| Compound | Space group | Case | experiment | Theory | Remark | Result |
|---|---|---|---|---|---|---|
| FFeO₄Sr₃ | I4/mcm, No. 140 | - | - | PBE+U | - | magnetic moment per atom 0.00 Bohr magnetons per atom |
| NdTaO4 | P2/c | -2% biaxial strain in the (010) plane | - | PBEsol | - | maximum first-shell bond length around tantalum 2.150 Å; ε_⊥ (normal to the (010) plane) 2.089 % |
| Br₂CsIPb | Imma, No. 74 | ordered variant in C2/m | - | HSE06 | - | calculated VBM–CBM gap 1.96 eV |
| Au-Ga compound AuGa₂ | I4/mcm, No. 140 | - | AuGa2 (Fm-3m): volume 18.57 Å³/atom (diffraction) | PET-MAD-S 1.6 (machine-learned potential) | doubtful: it relaxed to a cell whose proportions differ from the given one's by over 8% | average volume per atom 17.8 Å³/atom |
| W-Mo compound WMo | Cmme, No. 67 | (001)-plane biaxial strain: +1.5%, cell clamped out of plane | - | EAM (force field) | - | strain energy per atom 14.21 meV per atom; mean in-plane stress σ_∥ (positive = tensile) 9.245 GPa |
| B31 NiSi | - | -3% (001) biaxial strain | - | PBEsol | - | N(E) within ~0.2 eV of E_F 0.311 states/eV per atom |
| SnO2 | P42/nmc | - | SnO2 (P42/mnm): volume 11.91 Å³/atom (diffraction) | PET-OMAD-S (machine-learned potential) | - | average volume per atom 11.4 Å³/atom |
| CaHfIrO₆Sr | I4̄, No. 82 | under uniaxial strain of +2.25% in the [100] direction, other dimensions fixed | - | PBEsol | - | mean nearest-neighbor separation 2.111 Å; shortest O–neighbor distance in the first coordination shell 1.989 Å; maximum first-shell bond length around oxygen 2.061 Å |
| BiRuAl₂O₆ (bismuth ruthenium aluminum oxide) | R3, No. 146 | - | - | PET-OMat-S (machine-learned potential) | - | G_H 74.11 GPa; Young's modulus (Voigt–Reuss–Hill average) 193.1 GPa; elastic tensor component C11 305.9 GPa; elastic tensor component C12 140.8 GPa; elastic tensor component C13 91.04 GPa; elastic tensor component C33 236.8 GPa |
| O₄SiZr | I4₁/a, No. 88 | in the ZrGeO₄ lattice | unstrained O4SiZr (body-centred tetragonal, I41/amd): band gap 6.5 eV (approximate experimental value) | HSE06 | - | calculated VBM–CBM gap 5.76 eV |
| Fe2Pt | R32 | on the lattice of Ru2Pt | - | optB86b-vdW | - | N(E) within ~0.2 eV of E_F 1.161 states/eV per atom; spin polarization near E_F -68.51 %; maximum spin magnetic moment on a single atom 2.767 Bohr magnetons |
| NaBiS₂ (sodium bismuth sulfide) | R3̄m, No. 166 | - | - | LDA | - | average volume per atom 23.0 Å³/atom |
| Mg₂ZnO₃ (magnesium zinc oxide) | P3̄m1, No. 164 | (0001)-plane biaxial strain: +2.4%, cell clamped out of plane | - | r2SCAN | - | mean nearest-neighbor separation 2.140 Å; shortest O–neighbor distance in the first coordination shell 2.131 Å; maximum first-shell bond length around oxygen 2.165 Å |
| Ge₂Mn₂Na₂O₇ | P3̄1m, No. 162 | - | - | PBE+U | - | lattice parameter a 5.324 Å; unit-cell parameter c 6.836 Å |
| SiO2 | I41/amd | - | SiO2 (amorphous, fused silica): static permittivity 3.78 | PBEsol | - | ε(0) 8.9 |
| SrHgCl₃ (strontium mercury chloride) | R3c, No. 161 | - | - | r2SCAN | - | average volume per atom 31.4 Å³/atom |
| AlGaCO | R3m | at 20 GPa | - | PBEsol | - | average volume per atom 10.6 Å³/atom |
| Hg₂PbSTe₂ | P3m1, No. 156 | - | - | MACE-MPA-0 (machine-learned potential) | without LO-TO splitting | highest optical phonon frequency at Γ 171 cm-1 |
| Ir-Co compound IrCo₃ | Cmmm, No. 65 | -1.5% (001) biaxial strain | - | SevenNet-l3i5 (machine-learned potential) | - | average volume per atom 11.4 Å³/atom |
| Co-Pd compound Co₇Pd₃ | P3m1, No. 156 | uniaxial strain ∥ [11̄00]: +1% | - | PET-OMat-S (machine-learned potential) | - | average volume per atom 12.4 Å³/atom |
| rutile F₂Zn | P4₂/mnm, No. 136 | - | band gap 7.0 eV | HSE06 | - | calculated minimum direct band gap 5.968 eV |
| MgZn₃Se₄ (magnesium zinc selenide) | P3m1, No. 156 | - | - | GLLB-SC | - | effective mass of electrons 0.14 m₀ |
| GeO₂Sn | P4mm, No. 99 | - | - | r2SCAN+rVV10 | - | average volume per atom 15.3 Å³/atom |
| LiBaH₃ (lithium barium hydride) | Pm3̄m, No. 221 | - | - | PBE+D3 | - | calculated minimum direct band gap 2.676 eV |